tin diselenide (Fd-3m, no. 227); r²SCAN; volume 27.2 Å³/atom [experimental value: SnSe2 (P-3m1): volume 25.73 Å³/atom (diffraction)]
Janus SnSSe; PBE+D3(BJ); volume 23.9 Å³/atom
Ta$_{2}$NbC$_{3}$ (C2/m, no. 12); r²SCAN; volume 11.2 Å³/atom
low cristobalite (silica); BKS (force field); volume 13.2 Å³/atom [experimental value: volume 14.27 Å³/atom (diffraction)]
Ga$_{3}$As$_{2}$Sb (Imm2, no. 44); revPBE; volume 26.4 Å³/atom
Be2ZnF6 (C222); r²SCAN; volume 14.9 Å³/atom
InGa3O6 (R3); SevenNet-l3i5+D3(BJ) (machine-learned potential); volume 10.6 Å³/atom
Ni6CuAu5 (Pmm2); PET-OMat-S (machine-learned potential); volume 15.7 Å³/atom
iron palladium (P6$_{3}$/mmc, no. 194); MEAM (force field); volume 13.6 Å³/atom
Ru2GeSi (P21); r²SCAN; volume 13.7 Å³/atom
selenium monosulfide (P4/mmm, no. 123); PBEsol+D3(BJ); volume 18.5 Å³/atom
body-centered cubic gold; SCAN; volume 17.1 Å³/atom [experimental value: Au (Fm-3m): volume 16.88 Å³/atom (293 K, diffraction)]
zircon-type gadolinium vanadate; PBE; volume 14.1 Å³/atom [experimental value: volume 13.86 Å³/atom (293 K, diffraction)]
Mg$_{2}$ZnAl$_{2}$Si$_{3}$N$_{8}$ (Pm, no. 6); PBEsol; volume 10.5 Å³/atom
VFe3N (P4/mmm); MACE-MPA-0 (machine-learned potential); volume 10.9 Å³/atom
In$_{5}$GaSbAs$_{5}$ (Cm, no. 8); AM05; volume 28.9 Å³/atom
Cd$_{3}$HgSe$_{3}$S (Pm, no. 6); PBE; volume 28.9 Å³/atom
VCl3 (R-3); PBE+D3(BJ); volume 21.9 Å³/atom [experimental value: volume 22.62 Å³/atom (diffraction)]
Ge$_{3}$C (P3m1, no. 156); PET-MAD-S 1.6 (machine-learned potential); volume 17.0 Å³/atom
In$_{6}$SbAs$_{2}$P$_{3}$ (P31m, no. 157); PBE; volume 29.0 Å³/atom
BeZn2Te3 (Imm2); PET-OMAD-S (machine-learned potential); volume 25.9 Å³/atom
SnGe$_{3}$Si$_{8}$ (Cm, no. 8); r²SCAN; volume 21.8 Å³/atom
AlGa$_{3}$P$_{4}$ (P-43m, no. 215); GFN1-xTB (tight binding); volume 22.2 Å³/atom
Y2SeTe2 (Amm2); PET-OMat-S (machine-learned potential); volume 36.2 Å³/atom
Al$_{5}$As$_{2}$Sb$_{3}$ (I-4m2, no. 119); PBEsol; volume 26.7 Å³/atom
tantalum pentoxide (Pmmn, no. 59); SevenNet-0 (machine-learned potential); volume 14.2 Å³/atom [experimental value: Ta2O5 (Pmmm): volume 12.73 Å³/atom (diffraction)]
zinc-blende GaAs (F-43m); PBEsol; volume 22.7 Å³/atom [experimental value: volume 22.59 Å³/atom (diffraction)]
ScInAlGaO$_{6}$ (R3, no. 146); vdW-DF-cx; volume 10.8 Å³/atom
ferroelectric lithium niobate; PBEsol; volume 10.5 Å³/atom [experimental value: volume 10.62 Å³/atom (293 K, diffraction)]
Al$_{2}$In$_{4}$P$_{2}$As$_{3}$Sb (P1, no. 1); PET-MAD-S 1.6 (machine-learned potential); volume 26.5 Å³/atom
CuAlHfTiO6 (R3); BLYP; volume 11.0 Å³/atom
ZrVS$_{2}$Se$_{2}$ (Pm, no. 6); PBE+D3(BJ); volume 20.2 Å³/atom